Simulation summary

With DFT (PBEsol), we obtain for ScInGaN3 (P3m1) (-1.6% biaxial strain in the (10-10) plane) a volume per atom of 10.8 Å³ per atom.
With DFT (PBE), we obtain for quaternary Heusler AlCoMnV (F4̄3m) a volume per atom of 11.8 Å³ per atom.
Calculations on cubic aluminium arsenide with RPBE+D4 yield a volume per atom of 22.3 Å³ per atom. In experiments on it, the volume is 22.67 Å³/atom (diffraction).
With SevenNet-0 (machine-learned potential), we obtain for Ti₄CaO₈ (R3̄m) a volume per atom of 13.4 Å³ per atom.
Calculations on MoTiSnSe₆ (P3m1) with rev-vdW-DF2 yield a volume per atom of 22.6 Å³ per atom.
With DFT (PBEsol), we obtain for TiSnBa₂O₆ (Amm2) a volume per atom of 13.4 Å³ per atom.
With MACE-MPA-0+D3(BJ) (machine-learned potential), we obtain for W₃MoS₈ (Imm2) (+0.8% biaxial strain in the (001) plane) a volume per atom of 18.2 Å³ per atom.
Calculations on AlGaIn₂N₄ (P3m1) with DFT (PBEsol) yield a volume per atom of 13.2 Å³ per atom.
With MACE-MPA-0 (machine-learned potential), we obtain for TiZn (R-3m) a volume per atom of 16.1 Å³ per atom.
With PET-MAD-S 1.6 (machine-learned potential), we obtain for yttrium monoaluminate (R3̄c) a volume per atom of 10.1 Å³ per atom. In the lab, YAlO3 (P63/mmc) shows a volume of 12.34 Å³/atom (diffraction).
With PET-OMat-S (machine-learned potential), we obtain for WTiO₅ (Pmm2) a volume per atom of 13.6 Å³ per atom.
With DFT (PBE), we obtain for LaIr2Si2 (P4/nmm) a volume per atom of 17.8 Å³ per atom. In experiments on LaIr2Si2 (I4/mmm), the volume is 17.18 Å³/atom (diffraction).